At the DFT (r2SCAN) level, UPS [P4/nmm] shows a ΔEf of -1.49 eV/atom.
At the hybrid DFT (HSE06) level, FeNi6Cu [No. 123] shows a magnetization M of 1.02 Bohr magnetons per atom.
According to r²SCAN+D3(BJ)-ATM, Ce2O2Cl5 [No. 65] (biaxially strained by -2.25% in the (010) plane) has a computed band gap of 0.00 eV.
According to rSCAN, CN [No. 58] (pressure: 8 GPa) has a computed smallest valence-to-conduction band gap at the same k-point of 5.040 eV.
According to hybrid DFT (HSE06), OsGa2 [No. 70] has an average volume per atom of 14.1 A^3/atom.
At the PET-OMat-S (machine-learned potential) level, Fe3Ir2Ni5 [No. 156] (-1.5% uniaxial deformation along [0001]) shows an average volume per atom of 12.0 A^3/atom.
At the DD-RSH-CAM level, LiLaTi2O6 [No. 146] shows a computed smallest valence-to-conduction band gap at the same k-point of 5.342 eV.
According to DFT (r2SCAN), GeTiO3 [No. 99] (pressure: 8 GPa) (remark: doubtful) has a CBM effective mass of 1.04 mₑ.
According to PBEsol+D3(BJ), zinc metaborate (ZnB2O4) [No. 87] has a CBM effective mass of 0.62 mₑ.
According to DFT (PBEsol), AlSr2NbO6 [No. 123] (P4/mmm configuration, 67% heteroatomic pairs) has a ΔEf of -3.10 eV/atom.
According to DFT (r2SCAN), CdGePAs [No. 7] has an average volume per atom of 23.8 A^3/atom.
At the SevenNet-0 (machine-learned potential) level, BaLaO6I [No. 149] shows an average volume per atom of 18.3 A^3/atom.
According to HISS, La2Hg6SiGe [No. 38] has an average volume per atom of 23.8 A^3/atom.
At the AM05 level, chalcopyrite cadmium silicon arsenide [No. 122] (-2% uniaxial deformation along [001]) shows a computed smallest valence-to-conduction band gap at the same k-point of 0.612 eV. Measurements on unstrained CdSiAs2 (chalcopyrite, I-42d) find a band gap of 1.55 eV (298 K, direct).
According to rev-vdW-DF2, WMoSSe3 [Pm] (remark: doubtful) has a CBM effective mass of 0.66 mₑ.
At the hybrid DFT (HSE06) level, barium magnesium fluoride (BaMgF4) [No. 63] (+3% uniaxial deformation along [010]) shows a computed band gap of 9.01 eV. Measurements on unstrained BaMgF4 (Cmc21) find an optical gap of 9.5 eV (absorption onset from transmission and excitation spectra).